compound & space group & system & theory & remark & result & lab value \\
\hline
SnPdSe4 & C2/m, monoclinic & - & HSE06+D3(BJ) & - & calculated widest gap near the Fermi level 0.361 eV; calculated gap between filled and empty levels 0.361 eV & - \\
Ti5Rh4Pd & P4/mmm & - & SOGGA & doubtful: it includes the strain energy of another functional's geometry & formation energy -0.68 eV per atom & - \\
CdBa2TeO6 & Fm-3m, cubic & neutral oxygen vacancy, supercell size: 30 atoms & HSE06 & doubtful & calculated widest gap near the Fermi level 0.523 eV & undoped CdBa2TeO6 (I4/m): band gap 3.3 eV (powder, diffuse reflectance) \\
Ni2Pt9Co & P4/mmm, tetragonal & neutral platinum vacancy (site 3 of 4), supercell size: 48 atoms & r2SCAN & doubtful & net spin moment of the cell 24.69 μB & - \\
TiAgAl3 & R3m & - & vdW-DF-cx & - & density of states within about 0.4 eV of the Fermi level 0.568 states/eV per atom & - \\
CsCl-type TiBe & - & - & r2SCAN+rVV10 & - & calculated gap between filled and empty levels 0.000 eV & - \\
MgBi2O6 & P42/mnm & Cr substituting for Bi, 1 in 8 & r2SCAN+rVV10 & - & calculated widest gap near the Fermi level 0.346 eV; calculated gap between filled and empty levels 0.346 eV & MgBi2O6 (P42/mnm): band gap 1.8 eV (approximate, n-type conducting) \\
C49 TiSi2 & Cmcm & - & AM05 & - & density of states within about 0.4 eV of the Fermi level 0.293 states/eV per atom & - \\
TiCo4Pt & F-43m & Ir substituting for Co, 1 in 16 & r2SCAN & doubtful & substitution energy 0.06 eV & - \\
Rb2SiH5F & I4mm & (100) surface, 11.4 Å film & HLE17 & - & electron affinity 1.75 eV & - \\
In4Zn4PO9 & R3m, rhombohedral & middle dopant pair & r2SCAN+D3(BJ)-ATM & - & net spin moment of the cell 2 μB; largest spin moment on one atom 0.386 μB & - \\
Zn3Zr3N & Fd-3m, cubic & cadmium on the zirconium site, site fraction 1/12 & r2SCAN-L & doubtful: it includes the strain energy of another functional's geometry & substitution energy 2.12 eV & - \\
ordered In0.2Ga0.8Sb (100) surface & Imm2, orthorhombic & t_film = 4.4 Å & HSE06 & - & ionization potential 5.21 eV & - \\
Sn4Au5Cu & - & (110) slab, thickness t ≈ 12 Å & PBEsol & - & calculated band gap 0.00 eV & - \\
PdNiCs2C4N4Br2 & I4/mmm, tetragonal & - & r2SCANh & - & net magnetic moment 0.14 μB per atom & - \\
TaSrNO2 & Pmc2_1, orthorhombic & - & PBEsol & - & bulk modulus 173 GPa & - \\
Pd4Zr3Sb4 & I-42m, tetragonal & - & HSE06 & - & volume 22.6 Å³ per atom & - \\
Cu3CoY4 & Pmm2, orthorhombic & - & HSE06 & - & density of states within about 0.4 eV of the Fermi level 0.642 states/eV per atom & - \\
Pt4S3Se5 & - & N substituting for Se (site 4 of 5) in a sheet, 10% N & r2SCAN+D3(BJ)-ATM & - & calculated widest gap near the Fermi level 0.935 eV; calculated gap between filled and empty levels 0.000 eV & - \\
germanium (Ge) & P4_2/mnm, tetragonal & (101) slab, H-capped slab of thickness 9.7 Å & rev-vdW-DF2 & - & electron affinity 3.77 eV & - \\
ordered HfTa2.5Nb0.5C3 & Cm, monoclinic & two dopants in close proximity & PET-OMAD-S (machine-learned potential) & - & interaction energy of the pair (negative for attraction) 0.034 eV & - \\
Pt3Co (110) surface & Pmmm, orthorhombic & t_film = 8.8 Å & HSE06 & - & net magnetic moment 0.85 μB per atom & - \\
SnKFI2 & P2_1/m, monoclinic & - & TM & doubtful: it includes the strain energy of another functional's geometry & formation energy -1.63 eV per atom & - \\
Pt2NiZr5 & P-4m2, tetragonal & - & HSE06 & - & calculated band gap 0.00 eV & - \\